Crystal; Space group; Case; measured; Theory; Atomic volume [Å^3/atom]
RbNaS; #129; -1% uniaxial strain along [001]; unstrained RbNaS (P4/nmm): volume = 27.78 Å³/atom (diffraction); r²SCAN; 27.7